Computed values

* 4H-SnS2 (space group P63mc), sheet, 3 layers: PBE0@PBE calculated band gap 2.86 eV; vs measured: bulk SnS2 (4-layer polytype, P63mc): band gap = 2.22 eV (optical absorption)
* potassium bismuth sulfide KBiS₂ (space group R-3m), (11-20)-oriented surface, t_film = 10.2 Å: PBE0@PBE ionization energy 5.13 eV
* ordered Mg₀.₇₅Zn₀.₂₅O (space group P-42m), neutral Zn vacancy, -1% biaxial strain in the (001) plane, 32-atom supercell: PBE net spin moment of the cell 2 μB, largest spin moment on one atom 0.304 μB
* FePdSn3Pb (space group C2): PBE density of states within about 0.4 eV of the Fermi level 0.631 states/eV per atom, spin polarisation near the Fermi level -29.76 %, largest spin moment on one atom 1.867 μB
* rubidium arsenide Rb₃As (space group P6₃/mmc), S-for-As substitution, 1 of 6 replaced: PBEsol density of states within about 0.4 eV of the Fermi level 0.143 states/eV per atom
* ordered Sn₀.₅Ge₀.₅O₂(100) surface (space group Cmmm), t_film = 9.7 Å: PBE (remark: doubtful: it includes the strain energy of another functional's geometry) surface energy 1.06 J/m2
* Hf₂CO (space group R-3m): MACE-MPA-0 (machine-learned potential) volume 12.2 Å³/atom
* CrFeSb2 (space group P-3m1), (10-10) surface, 13.6 Å film: PBEsol surface energy 1.35 J/m2